barium copper nitride (BaCuN) [P42/mmc, #131], substitutional Ag impurity at the Cu site (Ag_{Cu}), 1 in 8 by r2SCAN → c-axis lattice parameter 8.141 Å, average of the 2 shortest interatomic distances from the doping site 2.061 Å, volumetric strain based on volume per atom 1.941 %
Hf4MoIr3 intermetallic [Fmmm, #69] by r2SCAN → c-axis lattice parameter 12.84 Å, ρ_calc 16.61 g/cc, mean nearest-neighbour (NN) spacing 2.819 Å, mean Hf–neighbor distance (14 nearest neighbors) 3.011 Å
W2SO5 [P4mm] by r2SCAN (remark: doubtful) → c-axis lattice parameter 5.311 Å
cesium silver fluoride (Cs2AgF5) [P4/mmm, #123], substitutional Ba impurity at the Cs site (Ba_{Cs}), 25% Ba by r2SCAN → c-axis lattice parameter 4.304 Å, average of the 10 shortest interatomic distances from the doping site 2.868 Å, volumetric strain based on volume per atom -3.908 %
cristobalite-like GeSe2 [I-42d], Zn substituting for Ge, 25% Zn by PBEsol → c-axis lattice parameter 9.706 Å, average of the 4 shortest interatomic distances from the doping site 2.470 Å, volumetric strain based on volume per atom -1.123 %
calcium iridium oxide (Ca5Ir3O12) [P-62m, #189], substitutional P impurity at the O site (P_{O}) (5-fold site), 1 in 24 by r2SCAN → c-axis lattice parameter 3.225 Å, average distance from the dopant site to its nearest neighbor 2.096 Å, volumetric strain based on volume per atom 3.983 %
titanium oxide (Ti4O5) [I4/m, #87], substitutional S impurity at the O site (S_{O}) (5-fold site), 1 in 20 by r2SCAN → c-axis lattice parameter 4.164 Å, average of the 5 shortest interatomic distances from the doping site 2.314 Å, volumetric strain based on volume per atom 2.519 %
ScTiNi intermetallic [P-62m, #189], substitutional Nb impurity at the Sc site (Nb_{Sc}), 1 in 9 by r2SCAN → c-axis lattice parameter 4.322 Å, average of the 15 shortest interatomic distances from the doping site 3.047 Å, volumetric strain based on volume per atom -1.048 %
ScFe4Ga4Al4 intermetallic [I4/mmm, #139], substitutional Tl impurity at the Al site (Tl_{Al}), 25% Tl by PBEsol → c-axis lattice parameter 5.068 Å, average of the 12 shortest interatomic distances from the doping site 2.822 Å, volumetric strain based on volume per atom 5.410 %
AgAlSTe [I212121, #24] by HSE06 (remark: doubtful: two programs disagree under PBEsol) → c-axis lattice parameter 11.07 Å
LiS [Fmmm] by PBEsol → c-axis lattice parameter 8.399 Å, ρ_calc 1.585 g/cc, mean nearest-neighbour (NN) spacing 2.270 Å, mean Li–neighbor distance (4 nearest neighbors) 2.444 Å
YbCo3 [R-3m], Ru substituting for Co (site 2 of 3), 11.1% Ru by PBEsol → c-axis lattice parameter 23.95 Å, average of the 6 shortest interatomic distances from the doping site 2.457 Å
F4H5InNO [P-1, #2] by r2SCAN → c-axis lattice parameter 6.776 Å
titanium selenide (Ti5Se4) [I4/m, #87], substitutional Pb impurity at the Ti site (Pb_{Ti}) (7-fold site), 1 in 15 by r2SCAN → c-axis lattice parameter 3.554 Å, average of the 7 shortest interatomic distances from the doping site 2.894 Å, volumetric strain based on volume per atom 4.042 %
La2Ag4AlCdIn2 [P4mm] by r2SCAN (remark: doubtful) → c-axis lattice parameter 11.10 Å
SSnTe [Pmc21, #26] by r²SCAN+D3(BJ) (remark: doubtful: two programs disagree under rev-vdW-DF2) → c-axis lattice parameter 12.82 Å
YbCu2 [P63/mmc], Au substituting for Cu (site 2 of 2), 12.5% Au by r2SCAN (remark: doubtful) → c-axis lattice parameter 8.490 Å, average of the 6 shortest interatomic distances from the doping site 2.657 Å, volumetric strain based on volume per atom 3.540 %
Fe15GaAl4 intermetallic [P4/mmm, #123], substitutional Os impurity at the Fe site (Os_{Fe}) (site 3 of 6), 6.67% Os by r2SCAN (remark: doubtful) → c-axis lattice parameter 18.46 Å
SnGe5SSe5 [Pm] by r2SCAN (remark: doubtful) → c-axis lattice parameter 10.74 Å
tin titanium oxide (Sn2TiO4) [P42/mbc, #135], substitutional Li impurity at the Sn site (Li_{Sn}), 1 in 8 by r2SCAN → c-axis lattice parameter 5.951 Å, average of the 3 shortest interatomic distances from the doping site 1.879 Å, volumetric strain based on volume per atom -3.502 %
Yb2CdS4 [I41/amd], Bi substituting for Cd, 1 in 4 by r2SCAN (remark: doubtful) → c-axis lattice parameter 11.19 Å, average of the 4 shortest interatomic distances from the doping site 2.636 Å
zirconium niobium molybdenum carbide (Zr6NbMoC8) [C2/m, #12], substitutional P impurity at the C site (P_{C}) (site 2 of 4), 1 in 24 by r2SCAN (remark: doubtful: the cells may differ in a second way, such as a distortion that only some of them made, so their differences needn't come from the stated change) → c-axis lattice parameter 21.61 Å, volumetric strain based on volume per atom 2.046 %
Hf2O [P42/mnm] by r2SCAN → c-axis lattice parameter 3.255 Å, ρ_calc 13.39 g/cc, mean nearest-neighbour (NN) spacing 2.172 Å, mean Hf–neighbor distance (3 nearest neighbors) 2.244 Å
Bi6O8S [R-3, #148], substitutional Ge impurity at the Bi site (Ge_{Bi}), 16.7% Ge by PBEsol (remark: doubtful) → c-axis lattice parameter 19.87 Å
hafnium vanadium tungsten oxide (HfV2WO10) [P4, #75], substitutional Ti impurity at the vanadium site (Ti_{V}), 1 in 4 by r2SCAN → c-axis lattice parameter 4.005 Å, average of the 4 shortest interatomic distances from the doping site 1.832 Å, volumetric strain based on volume per atom 0.145 %
TiW2NbO8 [Pmm2], Ta substituting for W (site 2 of 2), 1 in 4 by PBEsol (remark: doubtful) → c-axis lattice parameter 8.275 Å
copper indium chloride (CuInCl4) [I-4, #82] by r2SCAN → c-axis lattice parameter 10.84 Å
H6K2O6Pb [R-3, #148] by r2SCAN (remark: doubtful) → c-axis lattice parameter 12.82 Å; vs lab value: a = 6.625, c = 12.998 Å (single crystal, single-crystal X-ray diffraction)
red lead (Pb3O4) [P42/mbc, #135], substitutional Se impurity at the O site (Se_{O}) (site 1 of 2), 1 in 16 by r2SCAN → c-axis lattice parameter 6.707 Å, average of the 3 shortest interatomic distances from the doping site 2.719 Å, volumetric strain based on volume per atom 2.483 %
PtS5Se3Sn3 [P3m1, #156], substitutional Pb impurity at the Sn site (Pb_{Sn}) (site 2 of 3), 1 in 9 by r²SCAN+D3(BJ) (remark: doubtful: two programs disagree under rev-vdW-DF2) → c-axis lattice parameter 23.53 Å
tungsten molybdenum telluride (WMoTe4) [P-6m2, #187], substitutional I impurity at the Te site (I_{Te}) (next to 3 Mo), 1 in 16 by r²SCAN+rVV10 (remark: doubtful: two programs disagree under rev-vdW-DF2) → c-axis lattice parameter 14.20 Å
CdI2-type nickel dioxide, substitutional Be impurity at the Ni site (Be_{Ni}), 1 in 9 by r²SCAN+D3(BJ) (remark: doubtful) → c-axis lattice parameter 4.231 Å